orthorhombic nickel monogermanide was studied in LDA, where its average volume per atom equals 12.7 Å^3/atom. When it is measured, the volume is 13.40 Å³/atom (diffraction). the (11-20) hexagonal Ag2Ba2CS surface [P-6m2, No. 187] (6.4 Å thick layer) was studied in LDA, where its D(E) averaged from about 0.2 eV below to about 0.2 eV above EF equals 0.602 states/eV per atom.